Computed values

Task: estimate the GW (G₀W₀@PBE) result for zinc blende ZnS (F-43m, #216) (+2.4% uniaxial deformation along [111], cell otherwise fixed).
Answer: calculated lowest direct bandgap 3.164 eV
In experiments on unstrained ZnS (β, F-43m), the band gap is 3.6 eV (0 K).

Task: estimate the HSE06 hybrid DFT result for rutile SnO2 (P4_2/mnm, #136) (rutile-type starting structure).
Answer: calculated bandgap energy 2.03 eV
Measurements on SnO2 (P42/mnm) find a band gap of 3.54 eV.

Task: estimate the DFT (PBE) result for FePt2Ni (P4/mmm) (+0.75% shear strain between [100] and [001]).
Answer: DOS near E_F (about ±0.2 eV) 0.812 states/eV per atom, ⟨v_F⟩ 3.599 10⁵ m/s, spin polarisation near the Fermi level -54.49 %, maximum atom-resolved spin moment 3.144 Bohr magnetons, energy relative to the unstrained structure 0.252 meV/atom and τ 0.809 GPa

Task: estimate the DFT (PBEsol) result for FeCoPd2 (Fm-3m, #225) (remark: doubtful).
Answer: DOS near E_F (about ±0.2 eV) 1.571 states/eV per atom, ⟨v_F⟩ 2.150 10⁵ m/s and spin polarisation near the Fermi level -86.38 %

Q: What does DFT (PBEsol) give for CsKPtF6 (F-43m, #216)?
A: The minimum optical phonon frequency ω_min at the Γ point (imaginary modes negative) is 31.79 cm^-1.

Task: estimate the EAM (force field) result for Ag (R-3m, #166).
Answer: energy relative to the body-centred cubic (bcc) structure -36.59 meV/atom

Task: estimate the r2SCAN meta-GGA result for C (Fd-3m, #227) (pressurized to 12 GPa).
Answer: cell volume per atom 5.5 Å³/atom
Experiment gives C (Fd-3m) at ambient pressure a volume of 5.67 Å³/atom (323 K, diffraction).

Task: estimate the DFT (PBE) result for Pt3Zn3AlSn (Amm2).
Answer: cell volume per atom 16.0 Å³/atom

Task: estimate the PET-OMat-S+D3(BJ) (machine-learned potential) result for zinc blende MgS.
Answer: bulk modulus B_0 60 GPa
When MgS (Fm-3m) is measured, the bulk modulus is 78.9 GPa (powder, high-pressure equation of state).

Task: estimate the HSE06@PBE result for BeSO4 (I-4) (at 6 GPa).
Answer: calculated bandgap energy 9.34 eV

Q: What does DFT (PBE) give for Eu2OTe (R-3m)?
A: The cell volume per atom is 24.1 Å³/atom.

Q: What does CHGNet 0.3.0 (machine-learned potential) give for CoRu3Si4 (Pm, #6)?
A: The cell volume per atom is 13.1 Å³/atom.